First-principles data

Q: What does rev-vdW-DF2 give for SnO (tin monoxide) (F-43m)?
A: The E_form is -1.0 eV/atom.
Experiment gives SnO (P4/nmm) a formation enthalpy of -285.8 kJ/mol (298 K).

Task: estimate the PBEsol result for L12 NbRu3.
Answer: E_form -0.1 eV/atom

Task: estimate the TPSS result for TaRu3C4 (Cmmm) (remark: doubtful: it includes the strain energy of another functional's geometry).
Answer: E_form 0.5 eV/atom

Q: What does PBEsol give for AgAu2Ga (F-43m)?
A: The E_form is -0.1 eV/atom.

Task: estimate the PBE result for Ta2O5 (tantala) (Pmmn).
Answer: E_form -2.9 eV/atom
As measured, Ta2O5 (β, orthorhombic) has a formation enthalpy of -2047.3 kJ/mol.

Task: estimate the PBE result for beta-silicon nitride (P63/m) (P63/m starting geometry) (remark: doubtful: it includes the strain energy of another functional's geometry).
Answer: E_form -1.1 eV/atom
In the lab, it shows a formation enthalpy of -828 kJ/mol (powder, 298.15 K, fluorine combustion calorimetry).

Task: estimate the PET-MAD-S 1.6 (machine-learned potential) result for WC-type molybdenum mononitride (P-6m2) (remark: doubtful: it includes the strain energy of another functional's geometry).
Answer: E_form -0.4 eV/atom
Measurements on MoN (phase not stated) find a formation enthalpy of -70 kJ/mol.

Q: What does WC give for Pb2Hf2P3Cl3 (P-6m2) (remark: doubtful: it includes the strain energy of another functional's geometry)?
A: The E_form is -0.6 eV/atom.

Task: estimate the PET-MAD-S 1.6 (machine-learned potential) result for GeSi5 (Amm2).
Answer: E_form 0.0 eV/atom

Q: What does PBEsol give for MnCr2Te4 (C2/m)?
A: The E_form is -0.1 eV/atom.

Task: estimate the PET-MAD-S 1.6 (machine-learned potential) result for SnSiC2 (Pmm2) (remark: doubtful: it includes the strain energy of another functional's geometry).
Answer: E_form 0.7 eV/atom

Q: What does PBE give for Ho4Ni13C4 (Cmmm)?
A: The E_form is -0.4 eV/atom.

Task: estimate the MS2 result for AlPb2NbO6 (Pmm2).
Answer: E_form -2.2 eV/atom

Task: estimate the MACE-MPA-0+D3(BJ) (machine-learned potential) result for Gd2OSe2 (Pnma).
Answer: E_form -2.6 eV/atom

Q: What does MACE-MPA-0 (machine-learned potential) give for YSmCuO4 (I4mm)?
A: The E_form is -2.8 eV/atom.

Task: estimate the PET-OMAD-S (machine-learned potential) result for TaMoSe4 (P2/m) (remark: doubtful: it includes the strain energy of another functional's geometry).
Answer: E_form -0.7 eV/atom

Q: What does PET-OMAD-S (machine-learned potential) give for ordered Ge0.125Si0.875 (Cm)?
A: The E_form is 0.0 eV/atom.

Task: estimate the PBEsol result for GaB3N2P2 (Amm2).
Answer: E_form -0.1 eV/atom

Q: What does PBEsol give for ZrMoC2 (P4/mmm)?
A: The E_form is -0.4 eV/atom.

Task: estimate the PET-OMat-S+D3(BJ) (machine-learned potential) result for InAlSb2 (R3m).
Answer: E_form 0.0 eV/atom

Q: What does PBE give for Nd9Mo4Fe (P63/mmc)?
A: The E_form is 0.3 eV/atom.

Q: What does r2SCAN+rVV10 give for AuAlTeSe (Pmm2) (remark: doubtful: it includes the strain energy of another functional's geometry)?
A: The E_form is -0.3 eV/atom.

Q: What does PET-MAD-S 1.6 (machine-learned potential) give for Sn6GePb9 (R3m)?
A: The E_form is 0.1 eV/atom.

Task: estimate the AM05 result for WTi3Si2Ge2 (Pm) (remark: doubtful: it includes the strain energy of another functional's geometry).
Answer: E_form -0.4 eV/atom